When TiCoCu (space group Imma) is calculated with EAM (force field), the bulk modulus K is 142 GPa. When TaTiSi (space group P3₂12, trigonal) is calculated with DFT-PBE, the cell volume per atom is 16.1 Å^3/atom. When GeSi₂O₆ (space group C222, orthorhombic) ((001) biaxial strain, ε = -0.8%) is calculated with DFT-PBEsol, the longest Ge–neighbour distance in the first coordination sphere is 1.729 Å and the lattice strain Δd/d0 of the (001) planes is 0.985 %. We ran DFT-PBE on Cr2Ni6As3 (space group Pmmn) and found that its cell volume per atom is 12.6 Å^3/atom. We ran SevenNet-0 (machine-learned potential) on La₂YAl₃O₉ (space group Cmmm, orthorhombic) ((001) biaxial strain, ε = +1.6%) and found that its energy relative to the unstrained structure is 5.787 meV per atom and its mean in-plane stress σ∥ (positive = tensile) is 5.236 GPa. We ran PET-OMAD-S+D3(BJ) (machine-learned potential) on wurtzite CdSe (space group P6₃mc, hexagonal) (remark: without LO-TO splitting) and found that its highest-frequency Γ mode without LO–TO splitting is 195 cm^-1. When RuCoAl₂ (space group P4/mmm, tetragonal) is calculated with DFT-PBE, the density of states within about 0.2 eV of the Fermi energy is 0.578 states/eV per atom and the mean Fermi speed is 3.803 10⁵ m/s. We ran PBE+D3(BJ) on GePN₃ (space group Amm2, orthorhombic) and found that its cell volume per atom is 11.9 Å^3/atom. We ran DFT-PBEsol on WTiNb₂O₈ (space group Pm, monoclinic) and found that its cell volume per atom is 11.2 Å^3/atom. We ran LAK on BiScO3 (space group R3c) and found that its cell volume per atom is 14.2 Å^3/atom. Experimentally, BiScO3 (C2) has a volume of 13.73 Å³/atom (diffraction). We ran MACE-MPA-0 (machine-learned potential) on Ag₂CoSnS₄ (space group Fmm2, orthorhombic) and found that its cell volume per atom is 22.7 Å^3/atom. When a nanosheet of VGe₂As (biaxially strained in plane by +0.5%) is calculated with DFT-PBE, the average nearest-neighbor distance is 2.510 Å, the thickness t measured between outermost atomic centres is 4.066 Å, the shortest bond length from As to its first coordination sphere is 2.455 Å and the longest As–neighbour distance in the first coordination sphere is 2.682 Å. When TiSi₂O₆ (space group C222, orthorhombic) is calculated with DFT (LDA), the cell volume per atom is 15.2 Å^3/atom. We ran DFT (r2SCAN) on Sn₂TiTaO₆ (space group Pmm2, orthorhombic) (ε_biax = +2% in the (001) plane, all other strains zero) and found that its density of states within about 0.2 eV of the Fermi energy is 0.264 states/eV per atom, its energy relative to the unstrained structure is 9.900 meV per atom and its mean in-plane stress σ∥ (positive = tensile) is 6.216 GPa. When wurtzite GaN (ε_biax = +3% in the (112̄0) plane, all other strains zero) is calculated with Stillinger-Weber (force field), the frequency of the lowest Γ-point optical mode (negative values denote imaginary frequencies) is 169.7 cm^-1. We ran PET-OMat-S (machine-learned potential) on TiSiO₄ (space group P3̄m1, trigonal) (pressure: 6 GPa) and found that its cell volume per atom is 19.6 Å^3/atom. When AlN (space group F4̄3m, cubic) is calculated with TPSS, the computed Eg^dir is 4.105 eV. In experiments on AlN (F-43m), the smallest direct gap is 5.93 eV (film, spectroscopic ellipsometry). When AlP2N3 (space group Fmm2) is calculated with r²SCAN+rVV10, the density of states within about 0.2 eV of the Fermi energy is 0.142 states/eV per atom. We ran DFT-PBEsol on Al₅BN₆ (space group R3, rhombohedral) (ε_biax = +1% in the (0001) plane, all other strains zero) and found that its average nearest-neighbor distance is 1.771 Å, its shortest bond length from Al to its first coordination sphere is 1.840 Å and its longest Al–neighbour distance in the first coordination sphere is 1.958 Å. We ran DFT (LDA) on InBi (space group Immm, orthorhombic) and found that its density of states within about 0.2 eV of the Fermi energy is 0.448 states/eV per atom and its mean Fermi speed is 11.42 10⁵ m/s. We ran MACE-MPA-0 (machine-learned potential) on Hf₃Zn (space group Pmm2, orthorhombic) and found that its cell volume per atom is 20.5 Å^3/atom. When AuGaSn (space group I4mm, tetragonal) is calculated with PET-OMat-S (machine-learned potential) (remark: without LO-TO splitting), the highest-frequency Γ mode without LO–TO splitting is 128 cm^-1. We ran DFT-PBEsol on Heusler TiRu₂Al (space group Fm3̄m, cubic) and found that its formation energy from the elements is -0.72 eV/atom. When MgInAlO₄ (space group R3m, rhombohedral) (pressure: 1.5 GPa) is calculated with DFT-PBE, the computed Eg^dir is 2.740 eV. We ran MACE-MPA-0 (machine-learned potential) on ordered Rb₀.₅Li₀.₅Au (space group P4/mmm, tetragonal) (pressure: 2 GPa) and found that its cell volume per atom is 22.5 Å^3/atom. When Sc2InAl3Mg3O12 (space group Cm) is calculated with DFT (r2SCAN) (remark: doubtful), the hole effective mass (harmonic mean over directions) is 2.378 mₑ. When SiC (space group P6₃mc, hexagonal) ((0001) biaxial strain, ε = +1%) is calculated with LAK, the effective mass of electrons is 0.49 mₑ. Measurements on unstrained SiC (phase not stated) find an electron mass of 0.6 m_e (mean value). We ran PBE+D3(BJ) on monoclinic InSe (space group C2/m, monoclinic) (pressure: 1.5 GPa) and found that its a is 11.94 Å, its lattice parameter b is 4.120 Å, its c-axis length is 4.292 Å, its calculated density is 6.534 g cm⁻³ and its average nearest-neighbor distance is 2.670 Å. As measured, InSe (rhombohedral, R3m) at ambient pressure has a density of 5.59 g/cm³. When Ti₃SSe₅ (space group P3m1, trigonal) is calculated with optB88-vdW (remark: without LO-TO splitting), the highest-frequency Γ mode without LO–TO splitting is 343 cm^-1. When ordered Cd₀.₆Hg₀.₄Te (space group R3m, rhombohedral) ((100) biaxial strain, ε = -2%) is calculated with Stillinger-Weber (force field), the energy relative to the unstrained structure is 6.436 meV per atom and the mean in-plane stress σ∥ (positive = tensile) is -1.547 GPa. We ran DFT (r2SCAN) on ordered Ta₀.₅Nb₀.₅N (space group Amm2, orthorhombic) (-0.5% strain applied along the [100] axis) and found that its longest N–neighbour distance in the first coordination sphere is 2.229 Å and its mean lateral strain ε_lat is 0.096 %. We ran DFT-PBEsol on Ti₂HfCN₂ (space group Imm2, orthorhombic) (+0.5% strain applied along the [100] axis) and found that its density of states within about 0.2 eV of the Fermi energy is 0.361 states/eV per atom, its energy relative to the unstrained structure is 0.348 meV per atom and its uniaxial stress σ (positive in tension) is 2.184 GPa.